First-principles data

r²SCAN+rVV10 gives the TiCoNiSi6 (100) surface (I4mm) (d_slab = 5.5 Å) a work function of 4.75 eV.
PBEsol gives the Ta2NbCN2 (010) surface (Amm2) (d_slab = 13.7 Å) a work function of 4.50 eV.
PBE gives the (100) surface of Ca3Hg2 (P4/mbm) (16.7 Å film) a work function of 2.98 eV.
Experiment gives SiC (phase not stated) a work function of 3.5 eV (thermionic emission). PBE predicts that the (10-10) face of carborundum (SiC) (P6_3/mmc) (d_slab = 9.9 Å) has a work function of 5.97 eV.
HSEsol gives a (0001) surface slab of tellurium (Te) (thickness ≈ 14 Å) a work function of 4.84 eV.
PBE predicts that a (001) surface slab of nickel monohydride (NiH) (about 7 Å thick, with lithium in place of the outermost nickel) has a work function of 2.82 eV.
PBE gives a (100) surface slab of ordered W0.5Mo0.5Si2 (~8 Å slab cut parallel to {001} of the tetragonal parent structure, with As occupying the outermost Si sites) a work function of 4.75 eV.
In experiments on CoSi2 (Fm-3m), the work function is 4.4 eV. optB86b-vdW gives the fluorite-type cobalt disilicide (111) surface (Fm-3m) (d_slab = 15.3 Å) a work function of 5.22 eV.
PBE gives the NiSnSb2 (11-20) surface (R3m) (d_slab = 6.3 Å) a work function of 4.29 eV.
r2SCAN gives the (11-20) surface of NiAs-type CrTe (P63/mmc) (6.1 Å film) a work function of 4.29 eV.
PBE gives a (010) film of HfTiSi2 (about 10 Å thick (on the ordered crystal's own axes), with Nb for the outermost Hf) a work function of 4.09 eV.
PBE gives a 2D sheet of MoReS4 (C2/m) (2L) a work function of 4.42 eV.
PBE gives the Ti2SO (010) surface (Imm2) (d_slab = 6.1 Å) a work function of 3.50 eV.
r²SCAN+rVV10 predicts that the RuNiSi4 (101) surface (P4/mmm) (d_slab = 12.7 Å) has a work function of 5.17 eV.
PBE predicts that a (110) surface slab of WGeSi (thickness ≈ 12 Å) has a work function of 4.34 eV.
PBE predicts that the RuIr (11-20) surface (P-6m2) (d_slab = 8.2 Å) has a work function of 4.74 eV.
PBEsol gives the (001) face of lithium nickel dioxide (LiNiO2) (I4_1/amd) (d_slab = 8.3 Å) a work function of 4.95 eV.
PBEsol gives the D019 Fe3Ga (0001) surface (d_slab = 6.2 Å) a work function of 4.99 eV.
PBEsol predicts that a (010) surface slab of ordered Ni2Ge0.5Si0.5 (≈10-Å-thick layer, indices in the ordered crystal's lattice basis) has a work function of 4.67 eV.
r2SCAN predicts that the PaPt3 (0001) surface (P6_3/mmc) (d_slab = 5.0 Å) has a work function of 4.77 eV.
In experiments on C (graphene monolayer, P63/mmc), the work function is 4.4 eV (monolayer, UPS). revTPSS gives a 2D sheet of graphite (carbon) (P6_3/mmc) (2L) (remark: doubtful) a work function of 4.18 eV.
PW91 gives the (101) face of strontium iron arsenide (SrFe2As2) (I4/mmm) (d_slab = 11.1 Å) (remark: doubtful) a work function of 4.40 eV.
PBEsol gives the TiGeSb (100) surface (P4/nmm) (d_slab = 7.4 Å) a work function of 4.27 eV.
PBEsol gives the (010) surface of Nb2AsP (Imm2) (5.1 Å film) a work function of 4.46 eV.
LDA gives the YCuCoP2 (100) surface (I-4m2) (d_slab = 7.7 Å) a work function of 4.16 eV.
LDA gives a (111) surface slab of AuAg3 (about 10 Å thick, with indium in place of the outermost silver) a work function of 4.30 eV.
Experiment gives Sc (P63/mmc) a work function of 3.5 eV. PBEsol predicts that the hcp scandium (10-10) surface (P6_3/mmc) (d_slab = 11.4 Å) has a work function of 3.61 eV.
In the lab, CoSi (P213) shows a work function of 4.87 eV (polycrystal). RPBE predicts that the (001) surface of B20 CoSi (P213) (6.6 Å film) has a work function of 4.38 eV.
PBEsol predicts that the PtAl4 (110) surface (I4/m) (d_slab = 13.1 Å) has a work function of 4.44 eV.
PBEsol gives the CsCl-type AgSc (110) surface (d_slab = 7.2 Å) a work function of 3.59 eV.
LDA predicts that the (101) surface of Ta2Co (I4/mcm) (9.5 Å film) has a work function of 4.13 eV.
In experiments on FeB (Pnma), the work function is 3.6 eV. r2SCAN predicts that the (010) surface of β-FeB (Pnma) (8.8 Å film) (remark: doubtful) has a work function of 4.81 eV.